## Ni6Pt5 (P1)
r2SCAN results
volume: 13.0 Å³/atom

## Zr2Ni3Si (P6_3/mmc)
r2SCAN results
volume: 14.0 Å³/atom

## Li2ErYSe4 (P2/m)
r2SCAN results
volume: 22.9 Å³/atom

## C21H15F2NO (P21)
r2SCAN+rVV10 results
volume: 9.5 Å³/atom

## KLiSn (I4/mmm)
r2SCAN results
volume: 32.8 Å³/atom

## CaMgRh (P-62m)
r2SCAN results
volume: 20.9 Å³/atom

## K2NaVS4 (Pmn2_1)
r2SCAN+rVV10 results
volume: 28.3 Å³/atom

## C12H8CdN10S2 (Aea2)
r2SCAN+rVV10 results
volume: 12.3 Å³/atom

## ordered Zr2Ga0.5Al0.5C (P-6m2)
r2SCAN results
volume: 17.2 Å³/atom

## Pb3O5 (Cmce)
r2SCAN results
volume: 15.2 Å³/atom

## Na3Cd2RhO6 (C2/m)
r2SCAN results
volume: 12.2 Å³/atom

## Ba3MgGa2 (P2_1/c)
r2SCAN results
volume: 36.7 Å³/atom

## C17H17I2N2P (P-1)
r2SCAN+rVV10 results
volume: 11.4 Å³/atom

## C20H32O6 (C2)
r2SCAN+rVV10 results
volume: 8.3 Å³/atom

## Ba2AlTe3O12 (R-3m)
r2SCAN results
volume: 14.4 Å³/atom

## MoFe6Al5 (Immm)
r2SCAN results
volume: 12.7 Å³/atom

## Mn12O7F17 (P1)
r2SCAN+U results
volume: 11.7 Å³/atom

## BaAuAl2Ge (I4mm)
r2SCAN results
volume: 22.5 Å³/atom

## Sr2Pt2Ga (Immm)
r2SCAN results
volume: 23.7 Å³/atom

## PuSb4O12 (Im-3)
r2SCAN results
volume: 12.9 Å³/atom

## Sc6HfAl (P4/mmm)
r2SCAN results
volume: 23.1 Å³/atom

## Ti2Mn2RhIrGa2 (P-4m2)
r2SCAN results
volume: 14.4 Å³/atom

## PaMnH6 (R-3m)
r2SCAN results
volume: 7.0 Å³/atom

## SrLaMg2 (P4/mmm)
r2SCAN results
volume: 34.3 Å³/atom

## Tl4LaY3Te8 (R-3m)
r2SCAN+rVV10 results
volume: 34.9 Å³/atom

## CeNi3 (P6_3/mmc)
r2SCAN results
volume: 14.2 Å³/atom
expt.: volume 14.80 Å³/atom (diffraction)

## C18H10Cl6N4 (C2/c)
r2SCAN+rVV10 results
volume: 12.3 Å³/atom

## Na2Tl3InI6 (C2/m)
r2SCAN+rVV10 results
volume: 38.7 Å³/atom

## Zr2ZnSi2 (C2/m)
r2SCAN results
volume: 16.9 Å³/atom

## RhZn2Al (I-4m2)
r2SCAN results
volume: 13.6 Å³/atom

## CdInCrS4 (Imma)
r2SCAN results
volume: 21.3 Å³/atom

## Mg4Ag (R-3m)
r2SCAN results
volume: 21.0 Å³/atom